Computed values

Crystal  Space group  Case  Method  Remark  Result  measured
Ru2CoPdSi8  R3m  at 3 GPa  PBEsol  -  ΔV/V0 -1.672 %  -
TaTiC2  No. 123  -  PBEsol  -  calculated density 10.01 g/cm³; average nearest-neighbor distance 2.183 Å; a-axis length 3.099 Å; c 4.366 Å; average Ta-site bond length (6 nearest neighbors) 2.188 Å  -
gamma′-Co3Ta  -  (111) in-plane biaxial strain of -1.5%  PBE  -  computed bandgap 0.0 eV  -
Al3Ni3MoTi  No. 160  -  PET-OMat-S (machine-learned potential)  -  elastic stiffness c44 45.82 GPa  -
GeTe  -  sheet  r2SCAN  -  IP 4.3 eV  -
ordered Mg0.5Zn0.5O  No. 160  (10-10) in-plane biaxial strain of -2.25%  r2SCAN  -  electron effective mass 0.28 m_e  -
VAlO4  No. 119  -  PBE  doubtful  hole conductivity effective mass (directional harmonic mean) 1.931 m_e  -
Cd2AsBr  No. 160  -  PBE+D3  doubtful: it includes the strain energy of another functional's geometry  ΔHf -0.4 eV/atom  -
Sn2HfPb3O9  No. 65  -  PBE0  -  computed bandgap 4.5 eV  -
ordered Sn0.5Ge0.5O2  No. 13  -  r2SCAN  -  computed Eg^dir 2.429 eV  -
KHF2  No. 140  (110) in-plane biaxial strain of +1.2%  LDA  -  low-frequency dielectric constant 5  -
ScGeSbTe4  R3m  -2% biaxial strain in the (0001) plane  r2SCAN+rVV10  -  cell volume per atom 30 Å³ per atom  -
CoTe  No. 194  at the lattice parameters of CrTe  LAK  -  magnetic moment 1.2 Bohr magnetons per atom  -
AgKF2  No. 164  -  PET-MAD-S 1.6 (machine-learned potential)  -  min. optical phonon freq. at Γ (imag. as negative) 65.55 cm^-1  -
cubic CdF2  -  -  PBE  -  cell volume per atom 14 Å³ per atom  volume = 13.03 Å³/atom (diffraction)
ordered SnS1.5Se0.5  -  2D slab  LDA  doubtful  IP 6.4 eV  -